At the r2SCAN level, RhPt₂ (Immm, #71) (remark: doubtful: it includes the strain energy of another functional's geometry) shows a heat of formation of -0.01 eV per atom. According to MACE-MPA-0 (machine-learned potential), Co₂NiSi₆ (Immm, #71) has a volume of 13.1 Å3/atom. According to HSE06@PBE, ordered Ge₀.₅Si₀.₅N (R3m, #160) has a theoretical E_g (direct) of 2.951 eV. At the PBE+D3(BJ) level, carbon dioxide-V shows a heat of formation of -0.94 eV per atom. According to PET-OMAD-S (machine-learned potential), SiO2 (P6422) (-0.8% biaxial strain in the (0001) plane) has a volume of 13.8 Å3/atom. In the lab, unstrained SiO2 (P6222) shows a volume of 13.23 Å³/atom (diffraction). At the PBE level, rock salt titanium nitride (-0.75% biaxial strain in the (001) plane) shows a theoretical electronic band gap of 0.00 eV. Measurements on unstrained TiN (rock-salt (B1), Fm-3m) find a band gap of 0 eV (a metal, no gap). At the SevenNet-0 (machine-learned potential) level, In₄GaAs₂Sb₃ (I4̄m2, #119) shows a Hill shear modulus of 13.73 GPa, a VRH Young's modulus of 36.98 GPa, an elastic stiffness constant C11 of 56.11 GPa, an elastic stiffness constant C12 of 29.05 GPa, an elastic stiffness constant C13 of 33.76 GPa and an elastic stiffness constant C33 of 56.38 GPa. At the r2SCAN+D4 level, fcc aluminum (at 4.5 GPa) shows a volume of 15.0 Å3/atom. In the lab, Al (Fm-3m) at ambient pressure shows a volume of 16.60 Å³/atom (diffraction). At the PBE level, HfNbSe₄ (C2/m, #12) (remark: doubtful: it includes the strain energy of another functional's geometry) shows a heat of formation of -1.08 eV per atom. According to LDA, YBaCuFeO₅ (P4mm, #99) (-1.5% uniaxial strain along [001]) has an electron spin polarization in an energy window around E_F of -26.61 %, a maximum local spin moment of 3.045 μ_B, an E(ε) − E(0) of 1.354 meV per atom and a σ_uniaxial (tensile > 0) of -2.075 GPa. According to PBEsol, MgCdSSe (Pmm2, #25) (-1% uniaxial strain along [010]) has a cell parameter a of 4.166 angstrom, a cell parameter along the b axis of 4.126 angstrom, a lattice parameter c of 17.66 angstrom, a density of 4.066 g cm⁻³, a mean nearest-neighbour (NN) spacing of 2.516 angstrom and a smallest first-neighbour distance of magnesium of 2.459 angstrom. According to GLLB-SC, vacancy-ordered double perovskite rubidium hexachlorotellurate (Fm3̄m, #225) (-3.6% biaxial strain in the (001) plane) has a theoretical electronic band gap of 3.94 eV. In the lab, unstrained Rb2TeCl6 (Fm-3m) shows an optical gap of 2.38 eV (300 K, diffuse reflectance). According to PBE, V4Ir7Si2 (Pbam) has a maximum local spin moment of 0.900 μ_B. According to PET-OMat-S+D3(BJ) (machine-learned potential), In2GaSb3 (Cmc21) has a volume of 32.8 Å3/atom. At the PET-OMat-S (machine-learned potential) level, HfSi₂C₃ (P3m1, #156) shows an elastic stiffness constant C44 of 30.31 GPa, a ν (Hill average) of 0.311, a longitudinal sound speed in the polycrystalline material of 6.692 km/s, a transverse elastic wave velocity in the polycrystal of 3.503 km/s and a θ_D from elastic constants of 504.7 K. According to PW91, MnNiCl₄ (Cmmm, #65) (+0.75% shear strain between [001] and [010]) (remark: doubtful: the gap is so narrow that the bands may be crossed or inverted) has a theoretical electronic band gap of 0.12 eV.